Computed values

crystal, space group, system, measured, method, remark, cell volume per atom [Å³ per atom]
CoAu3Al4 intermetallic, P-3m1, -, -, PET-OMat-S (machine-learned potential), -, 17.6
C4H12Al2B12Cl12, P2_1/c, -, "volume 15.47 Å³/atom (100 K, diffraction)", SevenNet-0+D3(BJ) (machine-learned potential), -, 15.2
LaFe2Sn, P63/mmc, -, -, MACE-MPA-0 (machine-learned potential), -, 21.9
low-pressure magnesium boronitride, -, -, volume 12.46 Å³/atom (diffraction), GGA-PBEsol, -, 12.4
W3S2Se2Te2, P3m1, -3% biaxial strain parallel to (0001), -, rev-vdW-DF2, -, 20.8
ordered CaMg0.5Hg0.5As2, I-4m2, -, -, r²SCAN, -, 22.7
CaAu4In2 intermetallic, I4/mmm, -1% biaxial strain parallel to (100), -, r²SCAN, -, 20.6
pyrite-type SiN2, -, -1.2% biaxial strain parallel to (001), -, r²SCAN, -, 7.2
Cd2Zn2SeTe3, P3m1, -, -, Stillinger-Weber (force field), -, 29.4
B1 zinc monoxide, -, uniaxial strain ∥ [001]: +1.5%, "unstrained ZnO (P63mc): volume 11.90 Å³/atom (298 K, diffraction)", PET-OMat-S (machine-learned potential), -, 10.3
scandium bismuth selenide (Sc4BiSe3), Pmmm, uniaxial strain ∥ [010]: +1.2%, -, HSE06, -, 22.0
β-magnesium molybdate, C2/m, uniaxial strain ∥ [100]: +1.5%, "unstrained MgMoO4 (C2/m): volume 13.23 Å³/atom (293 K, diffraction)", HSE06, -, 13.5
SnNS3, R-3, -, -, rev-vdW-DF2, doubtful: it relaxed to a cell whose proportions differ from the given one's by over 8%, 20.0
PbCl2-type cadmium difluoride, -, +1% biaxial strain parallel to (010), unstrained CdF2 (Fm-3m): volume 13.03 Å³/atom (diffraction), SevenNet-l3i5+D3(BJ) (machine-learned potential), -, 12.6
NpAlGa, P3m1, -, -, PET-OMat-S (machine-learned potential), -, 19.0
zirconium telluride (Zr5Te4), I4/m, uniaxial strain ∥ [100]: +2%, "unstrained Zr5Te4 (I4/m): volume 24.74 Å³/atom (293 K, diffraction)", r²SCAN, -, 25.6
Co3PtPd intermetallic, R3m, antiferromagnetic order between adjacent (11-20) planes, -, GGA-PBEsol, -, 12.4
CAl4Br6O, R3m, -, -, LDA, -, 26.8
SrB2PbO6, R-3, -1.5% biaxial strain parallel to (0001), -, r²SCAN, -, 12.6
Ti5TaFe6 intermetallic, Immm, -, -, SevenNet-l3i5 (machine-learned potential), -, 13.1
TaNbFe intermetallic, Fmmm, -, -, SevenNet-l3i5 (machine-learned potential), -, 15.9
rock-salt GaN, Fm-3m, +0.75% biaxial strain in the (110) plane, unstrained GaN (P63mc): volume 11.52 Å³/atom (diffraction), r²SCAN, -, 9.5
IrRu intermetallic, P-3m1, -, -, GGA-PBEsol, -, 13.7
C31H19N3, Cc, -1.5% biaxial strain parallel to (001), "unstrained C31H19N3 (Cc): volume 10.31 Å³/atom (102 K, diffraction)", PET-OMAD-S+D3(BJ) (machine-learned potential), -, 9.6
IrSi, Pm-3m, -, IrSi (Pnma): volume 13.99 Å³/atom (diffraction), WC, -, 13.3
bismuth gallium nitride (BiGaN2), P3m1, pressure: 3 GPa, -, r²SCAN, -, 15.5
ilmenite-type zinc metagermanate, R-3, -1.5% biaxial strain parallel to (11-20), -, PET-MAD-S 1.6 (machine-learned potential), -, 9.7
Cu2HgGeSe3Te, Amm2, -, -, r²SCAN, -, 24.6
strontium cobalt copper phosphide (Sr2CoCuP2), P-6m2, -, -, GGA-PBEsol, -, 19.5
LiNbO3-type ZnSnO3, R3c, +1.5% biaxial strain in the (11-20) plane, -, rigid-ion Morse (force field), -, 11.2
Au9In4 intermetallic, P-43m, -, volume 18.34 Å³/atom (diffraction), GGA-PBEsol, -, 18.4
Mg3CdSnO6, R3m, -, -, PET-OMat-S (machine-learned potential), -, 13.8